Calculated properties

formula	space group	theory	theoretical bandgap [eV]	experimental value
rutile GeO2	P42/mnm	GW (G0W0 from PBE)	3.63	band gap = 4.6 eV (rutile, single crystal, spectroscopic ellipsometry)